Simulation summary

Cd₂P₂Ra (112̄0) surface in P3̄m1, film 4.4 angstroms in thickness; r2SCAN+SOC; CBM depth below vacuum: 2.67 eV
P₄Sr in P2₁/c, neutral P self-interstitial, in the phosphorus-rich limit, using a cell of 30 atoms; r²SCAN; E_f: 1.13 eV
BaSe3 in Cmcm, (001) surface, 8.8 Å film; r²SCAN; ionization potential: 4.49 eV
CaRhSi (100) surface in P4/nmm, film 10.2 angstroms in thickness; rev-vdW-DF2; work function Φ: 3.47 eV
Co₂MnZn in Fm3̄m; PBEsol+DMFT; largest persistent d-electron local moment in the paramagnet: 2.980 μB; maximum instantaneous local moment of a d shell: 3.260 μB
Cd3Zn5Te8 in Pmm2, Bi substituting for Te (site 5 of 6), 1 in 16; HSE; theoretical electronic gap between occupied and empty levels: 0.000 eV
MnHfF6 in R-3, (10-10) surface, 6.7 Å film; r²SCAN; ionization potential: 7.11 eV
Ge₆Mo₂W (010) surface in Immm, film 12.3 angstroms in thickness; optB88-vdW; DOS within ~0.2 eV of EF: 0.660 states/eV per atom
In₂MnZr₆ in P6̄2m, neutral In on the Zr site (14-fold site), supercell size: 27 atoms; r²SCAN; largest atomic shift in the host crystal: 0.082 Å
HgSe₆Zn₅ in P1, Cu-on-Zn substitution (site 1 of 5), substitution level 1/20; HSE (remark: doubtful: it includes the strain energy of another functional's geometry); energy of substitution: 2.08 eV
LaYAsSb in R3m, (11-20) surface, 10.8 Å film; AM05 (remark: doubtful: it includes the strain energy of another functional's geometry); surface energy: 1.17 J/m2
Bi₂Hg (101̄1) surface in P3̄m1, film 9.4 angstroms in thickness; HSE; DOS within ~0.2 eV of EF: 0.213 states/eV per atom
As₄CoFe in P2/m, neutral As-site vacancy (next to 1 As, 2 Co and 1 Fe), supercell size: 24 atoms; GGA-PBEsol; electron spin polarization in an energy window around EF: 5.83 %; net spin magnetization integrated over the cell: 1.011 μB; largest single-site spin moment (m_max): 0.744 μB
RbO4I in I41/a; SCAN (remark: doubtful: it includes the strain energy of another functional's geometry); formation energy from the elements: -0.87 eV per atom
TaZn₈ (100) surface in I4/mmm, film 16.3 angstroms in thickness; HSE; work function Φ: 4.20 eV
YSc4Pd5 in P4/mmm, (101) surface, 13.0 Å film; SOGGA (remark: doubtful: it includes the strain energy of another functional's geometry); surface energy: 1.73 J/m2
GaInSe₃TeZn in P1, neutral Ga on the Te site, supercell size: 35 atoms, reference: pure elements; r2SCAN+D4 (remark: doubtful: it includes the strain energy of another functional's geometry); E_f: 2.34 eV
BrCoTe in C2/m, two-dimensional crystal, 2 ML; N12-SX; ionization potential: 5.56 eV
ordered Pt₃Ge₁.₅Si₀.₅ (010) surface in Amm2, film 5.2 angstroms in thickness; GGA-PBEsol; DOS within ~0.2 eV of EF: 0.388 states/eV per atom
GaO₃Si in P3̄1m; r²SCAN; atomic volume: 11.5 Å3/atom
AgCu₃Se₈Zn₂Zr₂ in C2; MN15 (remark: doubtful: it includes the strain energy of another functional's geometry); enthalpy of mixing ΔH_mix from the Fmm2 end members Cu₂ZnZrSe₄ and Ag₂ZnZrSe₄: 1.484 meV/atom
AgCu₄Dy in F4̄3m, Fe-on-Cu substitution, substitution level 1/16; SevenNet-0 (machine-learned potential); energy of substitution: 0.84 eV
Rh₃Ti in Pmmn; PET-MAD-S 1.6 (machine-learned potential); atomic volume: 14.1 Å3/atom; vs experimental value: Rh3Ti (Pm-3m): volume 13.96 Å³/atom (diffraction)
CuPt₃Y₂ (101̄0) surface in P6₃/mmc, film 4.7 angstroms in thickness; BEEF-vdW (remark: doubtful: it includes the strain energy of another functional's geometry); surface energy: 1.43 J/m2